compound  space group  system  method  remark  result  measured
L12 LaSn3  Pm-3m  -  WC  -  DOS within ~0.4 eV of E<sub>F</sub> 0.556 states/eV per atom  -
B1 CTa  -  -  DFT-r2SCAN  -  DOS within ~0.4 eV of E<sub>F</sub> 0.301 states/eV per atom; unscreened plasma energy averaged over polarisation directions 8.435 eV; orientation-averaged ρλ product 7.006 10⁻¹⁶ Ω m²  plasma energy = 7.9 eV (fit to optical phase data)
B2 YIr  Pm-3m  -  revTPSS  -  DOS within ~0.4 eV of E<sub>F</sub> 0.398 states/eV per atom  -
InSn  P4/mmm  -  DFT-r2SCAN  -  DOS within ~0.4 eV of E<sub>F</sub> 0.497 states/eV per atom  -
NaCl-type SSc  -  -  DFT (LDA)  -  DOS within ~0.4 eV of E<sub>F</sub> 0.498 states/eV per atom  -
B<sub>6</sub>LuZr<sub>2</sub>  R-3m  -  DFT-PBEsol  -  DOS within ~0.4 eV of E<sub>F</sub> 0.179 states/eV per atom; VRH shear modulus G 227.8 GPa; Young's modulus (Voigt–Reuss–Hill average) 513.6 GPa; highest Γ-point phonon frequency of the simulation cell 768.5 1/cm; mixing energy relative to LuB<sub>2</sub> and ZrB<sub>2</sub> in the P6/mmm structure -9.093 meV atom⁻¹; isotropic Poisson ratio (VRH) 0.128  -
L12 Ir<sub>3</sub>Nb  -  -  DFT (LDA)  -  DOS within ~0.4 eV of E<sub>F</sub> 0.423 states/eV per atom  -
CsCl-type MoTa  -  m/n superlattice, m = 1, n = 1  revPBE  -  DOS within ~0.4 eV of E<sub>F</sub> 0.664 states/eV per atom  -
B<sub>6</sub>HfLu<sub>2</sub>  R-3m  -  DFT-PBE  -  DOS within ~0.4 eV of E<sub>F</sub> 0.231 states/eV per atom  -
InW<sub>3</sub>  Fm-3m  -  DFT-r2SCAN  -  DOS within ~0.4 eV of E<sub>F</sub> 0.728 states/eV per atom  -
CsCl-type YTl  Pm-3m  -  DFT (LDA)  -  DOS within ~0.4 eV of E<sub>F</sub> 0.662 states/eV per atom  -
LaPdPb2  P4/mmm  -  DFT (LDA)  -  DOS within ~0.4 eV of E<sub>F</sub> 0.605 states/eV per atom; VRH shear modulus G 27.74 GPa; Young's modulus (Voigt–Reuss–Hill average) 74.59 GPa; highest Γ-point phonon frequency of the simulation cell 153.7 1/cm; isotropic Poisson ratio (VRH) 0.345; polycrystalline longitudinal sound velocity 3.225 km s⁻¹  -
Ca<sub>3</sub>La  Pm-3m  -  r²SCAN+D4  doubtful  DOS within ~0.4 eV of E<sub>F</sub> 1.613 states/eV per atom  -
H<sub>4</sub>NbTi  P4/mmm  -  DFT (LDA)  -  DOS within ~0.4 eV of E<sub>F</sub> 0.383 states/eV per atom  -
Ru<sub>2</sub>ScZr  P4/mmm  -  DFT (LDA)  -  DOS within ~0.4 eV of E<sub>F</sub> 0.478 states/eV per atom; mixing energy relative to ZrRu and ScRu in the Pm-3m structure -57.71 meV atom⁻¹  -
B<sub>8</sub>Hf<sub>3</sub>Sc  P6/mmm  -  DFT-PBEsol  -  DOS within ~0.4 eV of E<sub>F</sub> 0.138 states/eV per atom; VRH shear modulus G 253.7 GPa; Young's modulus (Voigt–Reuss–Hill average) 568.7 GPa; elastic stiffness coefficient c<sub>11</sub> 612.0 GPa; elastic stiffness coefficient c<sub>12</sub> 56.32 GPa; elastic stiffness coefficient c<sub>13</sub> 112.4 GPa  -
CNTi<sub>2</sub>  P4/mmm  -  revPBE  -  DOS within ~0.4 eV of E<sub>F</sub> 0.301 states/eV per atom  -
Na  Im-3m  -  DFT-PBE  -  DOS within ~0.4 eV of E<sub>F</sub> 0.466 states/eV per atom; VRH shear modulus G 2.75 GPa; Young's modulus (Voigt–Reuss–Hill average) 7.38 GPa; elastic stiffness coefficient c<sub>11</sub> 8.89 GPa; elastic stiffness coefficient c<sub>12</sub> 7.38 GPa; elastic stiffness coefficient c<sub>44</sub> 6.01 GPa  shear modulus = 2.53 GPa, Young's modulus = 6.8 GPa (bcc, 298 K), C11 = 7.3 GPa (cubic, single crystal, 298 K, adiabatic), C12 = 6.2 GPa (300 K), C44 = 4.2 GPa (300 K)
ordered Hf<sub>0.5</sub>Zr<sub>0.5</sub>N  P4/mmm  -  DFT (LDA)  -  DOS within ~0.4 eV of E<sub>F</sub> 0.308 states/eV per atom; mixing energy relative to ZrN and HfN in the Fm-3m structure 3.618 meV atom⁻¹  -
OsP<sub>2</sub>  Immm  -  r²SCAN+rVV10  -  DOS within ~0.4 eV of E<sub>F</sub> 0.424 states/eV per atom  -
AlRh<sub>2</sub>Zn  P4/mmm  -  WC  -  DOS within ~0.4 eV of E<sub>F</sub> 0.324 states/eV per atom  -
C14 CaMg<sub>2</sub>  -  -  DFT (LDA)  -  DOS within ~0.4 eV of E<sub>F</sub> 0.687 states/eV per atom  -
fcc La  Fm-3m  -  DFT-r2SCAN  -  DOS within ~0.4 eV of E<sub>F</sub> 1.639 states/eV per atom  -
In  I4/mmm  -  PBE+D3(BJ)  -  DOS within ~0.4 eV of E<sub>F</sub> 0.429 states/eV per atom  -
α-Ca  -  -  DFT-PBEsol  doubtful: the average over energy may be far from the value at the Fermi level itself, and can even change the other way  DOS within ~0.4 eV of E<sub>F</sub> 1.169 states/eV per atom  -
Li  Im-3m  started as bcc  DFT (LDA)  -  DOS within ~0.4 eV of E<sub>F</sub> 0.490 states/eV per atom  -
B2 AlIr  -  -  DFT-r2SCAN  doubtful  DOS within ~0.4 eV of E<sub>F</sub> 0.244 states/eV per atom  -
C<sub>2</sub>HfNb  P4/mmm  m/n superlattice, m = 1, n = 1  PBEsol+SOC  -  DOS within ~0.4 eV of E<sub>F</sub> 0.296 states/eV per atom  -
RuAl  R-3m  -  DFT-PBEsol  -  DOS within ~0.4 eV of E<sub>F</sub> 0.729 states/eV per atom; VRH shear modulus G 114.0 GPa; Young's modulus (Voigt–Reuss–Hill average) 291.6 GPa; elastic stiffness coefficient c<sub>11</sub> 385.2 GPa; elastic stiffness coefficient c<sub>12</sub> 145.3 GPa; elastic stiffness coefficient c<sub>13</sub> 130.1 GPa  RuAl (Pm-3m): shear modulus = 106 GPa (polycrystal, experimental column of Table 8); RuAl (B2, Pm-3m): Young's modulus = 267 GPa
Sc4SN3  Pm-3m  -  DFT-PBEsol  -  DOS within ~0.4 eV of E<sub>F</sub> 0.149 states/eV per atom; VRH shear modulus G 129.5 GPa; Young's modulus (Voigt–Reuss–Hill average) 311.7 GPa; highest Γ-point phonon frequency of the simulation cell 570.6 1/cm; mixing energy relative to ScS and ScN in the Fm-3m structure 235.5 meV atom⁻¹; isotropic Poisson ratio (VRH) 0.204  -
C<sub>3</sub>NTi<sub>4</sub>  Pm-3m  -  DFT-r2SCAN  -  DOS within ~0.4 eV of E<sub>F</sub> 0.210 states/eV per atom  -
Pt<sub>6</sub>SnZn  Fm-3m  -  DFT (LDA)  -  DOS within ~0.4 eV of E<sub>F</sub> 0.591 states/eV per atom  -